{"formula": "AgLiMgSe4Ti", "sg": "I-4", "xc": "HSE06 hybrid DFT", "computed band-gap energy [eV]": 2.24}
{"formula": "InGeI2Br", "sg": "Cm", "xc": "HSE06 hybrid DFT", "computed band-gap energy [eV]": 2.16}
{"formula": "α-beryllia", "case": "(10-10) plane strained biaxially by +2%", "xc": "DD-RSH-CAM", "computed band-gap energy [eV]": 11.48, "observed": "unstrained BeO (P63mc): band gap = 10.59 eV (ground-state structure, not zinc-blende)"}
{"formula": "Cd2Mg2S3Se", "sg": "R3m", "xc": "HSE06 hybrid DFT", "computed band-gap energy [eV]": 2.75}
{"formula": "Cs3KLi2P2", "sg": "Pm", "case": "+3.38% shear strain between [001] and [010]", "xc": "DD-RSH-CAM", "computed band-gap energy [eV]": 2.00}
{"formula": "GaMg3", "sg": "Pm-3m", "xc": "r2SCAN meta-GGA", "computed band-gap energy [eV]": 0.00}
{"formula": "indium metal", "sg": "R-3m", "xc": "HSE12s", "computed band-gap energy [eV]": 0.00, "observed": "In (I4/mmm): band gap = 0 eV (a metal, no gap)"}
{"formula": "S5SeZn6", "sg": "P-62m", "xc": "DFT-LDA", "computed band-gap energy [eV]": 0.28}
{"formula": "rhombohedral tungsten disulphide", "case": "[11-20] axis strained uniaxially by +1%", "xc": "r2SCAN0", "computed band-gap energy [eV]": 2.26, "observed": "unstrained WS2 (3R, R3m): optical gap = 2.07 eV"}
{"formula": "ordered Zn2PI0.5Br0.5", "sg": "I-4", "xc": "HSE06 hybrid DFT", "computed band-gap energy [eV]": 2.77}
{"formula": "GeTi2", "sg": "P6_3/mmc", "xc": "HSE06 hybrid DFT", "computed band-gap energy [eV]": 0.00}
{"formula": "Rb3WO3F3", "sg": "R3", "case": "on the lattice of K3WO3F3", "xc": "r2SCAN meta-GGA", "computed band-gap energy [eV]": 5.22}
{"formula": "hafnium dioxide", "sg": "P4_2/nmc", "case": "+2.4% (100) biaxial strain, out-of-plane dimension fixed", "xc": "HSE06 hybrid DFT", "computed band-gap energy [eV]": 6.29, "observed": "unstrained HfO2 (phase not stated): band gap = 5.68 eV (approximate value)"}
{"formula": "alpha-germanium monoselenide", "case": "+1% strain along the [010] axis, no transverse cell relaxation", "xc": "r2SCAN+rVV10", "computed band-gap energy [eV]": 1.13, "observed": "unstrained GeSe (Pnma): band gap = 1.08 eV (powder, optical reflectance)"}
{"formula": "Bi3Ga3Se5Te", "sg": "Cm", "xc": "HSE06 hybrid DFT", "computed band-gap energy [eV]": 0.38}
{"formula": "4H-zinc(II) sulfide", "case": "sheared by +2.25% between the [1-100] and [11-20] axes", "xc": "r2SCAN meta-GGA", "computed band-gap energy [eV]": 2.69, "observed": "unstrained ZnS (4H, P63mc): band gap = 3.85 eV"}
{"formula": "Sn2Ti", "sg": "I4/mcm", "xc": "PBEsol+DMFT", "computed band-gap energy [eV]": 0.00}
{"formula": "As4B2In3Sb", "sg": "R3m", "case": "lattice fixed to that of Ga3B2As4Sb", "xc": "HSEsol", "computed band-gap energy [eV]": 0.00}
{"formula": "C2HgN2S2", "sg": "C2/m", "case": "under an applied pressure of 0.5 GPa", "xc": "DD-RSH-CAM", "computed band-gap energy [eV]": 4.66}
{"formula": "EuFMnSb", "sg": "Pmmn", "case": "under an applied pressure of 3 GPa", "xc": "SOGGA11-X", "computed band-gap energy [eV]": 2.80}
{"formula": "Zn4SeS2Te", "sg": "I-4", "case": "-2% biaxial strain in the (100) plane", "xc": "HISS", "computed band-gap energy [eV]": 3.00}
{"formula": "InO2Y", "sg": "P6_3/mmc", "xc": "v2-sregTM", "computed band-gap energy [eV]": 0.00}
{"formula": "La7Zn", "sg": "Fm-3m", "xc": "r2SCAN meta-GGA", "computed band-gap energy [eV]": 0.00}
{"formula": "yttrium mononitride", "sg": "P6_3/mmc", "case": "sheared by +3% between the [1-100] and [11-20] axes", "xc": "HSE06 hybrid DFT", "computed band-gap energy [eV]": 1.68, "observed": "unstrained YN (Fm-3m): band gap = 1.5 eV"}